We ran PBEsol on the (110) surface of TaNbC2 in P4/mmm (4.4 Å film) (remark: doubtful) and found that its DOS near E_F (about ±0.2 eV) is 0.376 states/eV per atom.
We ran rVV10 on a neutral Cl interstitial in beta-MgCl2 in P-3m1 (under +1% of biaxial strain in the (0001) plane, 72-atom cell) and found that its theoretical largest energy gap near the Fermi level is 4.246 eV and its theoretical energy gap between occupied and unoccupied states is 0.000 eV. Experiment gives undoped MgCl2 (R-3m) a band gap of 7.5 eV (estimated from Cl K X-ray emission and absorption spectra).
We ran SevenNet-l3i5 (machine-learned potential) on the (100) face of tetragonal ZrTiO4 in I-4m2, No. 119 (5.9 Å film) and found that its surface energy σ is 0.66 J/m^2.
When the (110) surface of Fe3CoB2 in Fmm2 (5.4 Å film) is calculated with r2SCAN (remark: doubtful: it includes the strain energy of another functional's geometry), the surface energy σ is 2.69 J/m^2.